Simulation summary

optB88-vdW predicts that SrMgZnGa2 in I-4m2 has a volume of 22.1 Å³ per atom.
HSE06 gives SnGe9 in Imm2 a volume of 24.1 Å³ per atom.
r2SCAN predicts that β-Nb2N has a volume of 13.5 Å³ per atom.
PBEsol gives NaO3 in P21 (-0.5% uniaxial strain along [001]) a volume of 13.4 Å³ per atom. In the lab, unstrained NaO3 (Imm2) shows a volume of 13.33 Å³/atom (diffraction).
LDA predicts that TaAlCu4 in F-43m has a volume of 12.5 Å³ per atom.
HSE06 gives kesterite Ag2ZnSiSe4 a volume of 24.4 Å³ per atom.
r2SCAN predicts that Sn4Pb2SeTe5 in P3m1 has a volume of 32.3 Å³ per atom.
PET-OMAD-S (machine-learned potential) gives LiNb3O8 in Cm (at a pressure of 2 GPa) a volume of 13.0 Å³ per atom. In experiments on LiNb3O8 (P21/c) at ambient pressure, the volume is 11.40 Å³/atom (diffraction).
MACE-MPA-0 (machine-learned potential) gives PbPtO4 in Cmmm a volume of 13.4 Å³ per atom.
r2SCAN gives RuPt in P-6m2 a volume of 14.4 Å³ per atom.
HSE06 predicts that K2VBr3F in Immm (remark: not the ground state) has a volume of 27.2 Å³ per atom.
r2SCAN predicts that Mg2PbSe2S in C2/m has a volume of 22.4 Å³ per atom.
PBEsol gives SrCaAu2Ga2 in P-3m1 (ε_[1-100] = -1.5%, uniaxial) a volume of 22.4 Å³ per atom.
r²SCAN+D3(BJ) gives YLu3O8 in Cm a volume of 12.2 Å³ per atom.
PBEsol predicts that Ca2ZnPAs in Cmc2_1 has a volume of 22.2 Å³ per atom.
HISS gives RuNi2Zn3 in P4/mmm a volume of 12.2 Å³ per atom.
HSE06 gives Fr4BiAsSb4 in Fmm2 a volume of 51.8 Å³ per atom.
optPBE-vdW gives SrAuSi in P-6m2 a volume of 25.1 Å³ per atom.
WC gives MgZnSnO4 in Imma a volume of 11.7 Å³ per atom.
MS-B86bl predicts that Ba2ZrSnO6 in Fm-3m has a volume of 14.7 Å³ per atom.
r2SCAN gives AgIn2NiBiSb in C2 (at 8 GPa) a volume of 20.1 Å³ per atom.
PET-OMAD-S (machine-learned potential) predicts that CdIn2SiAsP3 in Cm has a volume of 23.8 Å³ per atom.
MACE-MPA-0 (machine-learned potential) predicts that SrMg2H6 in P4/mmm (at a pressure of 8 GPa) has a volume of 11.1 Å³ per atom.
HSE06+D3(BJ) gives ordered InSe0.25S0.75 in Pm a volume of 26.2 Å³ per atom.